Calculated properties

[mBEEF] ClFe3O8Pb4 [P4/mmm], under an applied pressure of 6 GPa: density of states within about 0.4 eV of the Fermi level = 0.186 states/eV per atom, spin polarisation near the Fermi level = -68.97 %, largest spin moment on one atom = 4.102 μB; vs experiment: ClFe3O8Pb4 (P4/mmm) at ambient pressure: ordered moment = 3.94 μB (for Fe, 10 K, neutron powder diffraction)
[DFT-PBEsol] Sr2FeO4 [I4/mmm], spins parallel: density of states within about 0.4 eV of the Fermi level = 0.379 states/eV per atom, spin polarisation near the Fermi level = -63.41 %, largest spin moment on one atom = 2.609 μB; vs experiment: Sr2FeO4 (I4/mmm): ordered moment = 2.65 μB (for Fe, 1.8 K, neutron powder diffraction)
[TASK] ordered Mg3Si0.5Ge1.5 [Imma]: density of states within about 0.4 eV of the Fermi level = 0.241 states/eV per atom
[TM] lanthanum cobalt oxide (La2CoO4) [Cmce], moments aligned ferromagnetically: density of states within about 0.4 eV of the Fermi level = 0.319 states/eV per atom, spin polarisation near the Fermi level = -43.31 %, largest spin moment on one atom = 1.170 μB; vs experiment: La2CoO4 (Cmce): ordered moment = 2.9 μB (for Co)